Computed values

When W0.5Mo0.5SSe (alloy, P63/mmc) is measured, the optical gap is 1.74 eV (nanostructure, UV-Vis absorbance). Within B3LYP, ordered W$_{0.5}$Mo$_{0.5}$SSe in P$\bar{6}$m2 (-0.5% uniaxial strain along [1-100]) is found to have a theoretical E$_{gap}$ of 1.43 eV.
Measurements on In0.5Ga1.5O3 (alloy, monoclinic beta-Ga2O3 type (dominant), C2/m) find a band gap of 4.55 eV (film). Within GW (G0W0 from PBE), ordered In$_{0.5}$Ga$_{1.5}$O$_3$ in R3 (-2.4% biaxial strain in the (0001) plane) is found to have a theoretical E$_{gap}$ of 4.07 eV.
Within DFT-LDA, stannite Cu$_2$ZnGeTe$_4$ (+3% uniaxial strain along [001]) is found to have a theoretical E$_{gap}$ of 0.00 eV.
Within HSE06@PBE, ordered Zn$_{0.5}$Cd$_{0.5}$Ga$_{0.5}$Al$_{1.5}$O$_4$ in R3m (-0.75% biaxial strain in the (0001) plane) is found to have a theoretical E$_{gap}$ of 4.59 eV.
Experiment gives Si3N4 (P31c) an optical gap of 5.6 eV (powder, diffuse reflectance edge). Within r2SCAN+rVV10, α-Si$_3$N$_4$ is found to have a theoretical E$_{gap}$ of 5.26 eV.
ordered LuIn$_{0.5}$Ga$_{0.5}$O$_3$ in P$\bar{6}$m2 was studied in r2SCAN meta-GGA, where its theoretical E$_{gap}$ equals 2.66 eV.
O6 Si2 Ti1 in C222 was studied in PBE0, where its theoretical E$_{gap}$ equals 6.81 eV.
V3O4 in Fd-3m (+1.2% biaxial strain in the (001) plane) was studied in AM05, where its theoretical E$_{gap}$ equals 0.00 eV.
rhombohedral PbZrO$_3$ in R3m was studied in HSE06@PBE, where its theoretical E$_{gap}$ equals 4.18 eV.
B5 In1 P6 in Amm2 was studied in optB88-vdW, where its theoretical E$_{gap}$ equals 0.00 eV.
Experimentally, GaN (P63mc) has a band gap of 3.39 eV (bulk). hexagonal GaN was studied in B3LYP, where its theoretical E$_{gap}$ equals 3.63 eV.
In experiments on unstrained Nb1 S2 (2H, P63/mmc), the band gap is 0 eV (a metal, no gap). Nb1 S2 in P$\bar{3}$m1 (on the lattice of PtS2) was studied in DFT-LDA, where its theoretical E$_{gap}$ equals 0.00 eV.
Within r2SCAN meta-GGA, TlReS4 in I41/amd (on the lattice of CsReS4) is found to have a theoretical E$_{gap}$ of 1.28 eV.
Cd2 S3 Zn1 in P3m1 was studied in DFT-LDA, where its theoretical E$_{gap}$ equals 1.02 eV.
Within r2SCAN+D3(BJ), GaB3N3P in P3m1 is found to have a theoretical E$_{gap}$ of 0.68 eV.
C3Si in P-4m2 (+1% biaxial strain in the (001) plane) was studied in GW (G0W0 from PBE), where its theoretical E$_{gap}$ equals 2.31 eV.
ordered Sc$_{0.75}$Al$_{0.25}$N in I4/mmm (+1% biaxial strain in the (001) plane) was studied in PBE0, where its theoretical E$_{gap}$ equals 2.07 eV.
ZnAl$_2$O$_4$ spinel in Fd$\bar{3}$m (+3% biaxial strain in the (001) plane) was studied in HSE06@PBE, where its theoretical E$_{gap}$ equals 5.43 eV.
When MgF2 (P42/mnm) is measured, the band gap is 12.4 eV (reflectance). rutile MgF2 in P42/mnm was studied in HSE06@PBE, where its theoretical E$_{gap}$ equals 9.34 eV.
Within HSE06+D3(BJ), ordered Mg$_{0.25}$Cd$_{0.5}$Zn$_{0.25}$O in Amm2 (-3.6% biaxial strain in the (001) plane) is found to have a theoretical E$_{gap}$ of 1.86 eV.
Within r2SCAN meta-GGA, Al4 As4 In3 P3 in R3m (-0.8% uniaxial strain along [0001]) is found to have a theoretical E$_{gap}$ of 1.37 eV.
Al6 As2 P3 Sb1 in C2 was studied in DFT (PBEsol), where its theoretical E$_{gap}$ equals 0.85 eV.
When unstrained S1 Zn1 (sphalerite, F-43m) is measured, the band gap is 3.7 eV (0 K). S1 Zn1 in P3m1 (-1.2% biaxial strain in the (0001) plane) was studied in rSCAN, where its theoretical E$_{gap}$ equals 2.59 eV.
Within DFT (PBE), B2 In1 N4 Y1 in Pmm2 is found to have a theoretical E$_{gap}$ of 0.00 eV.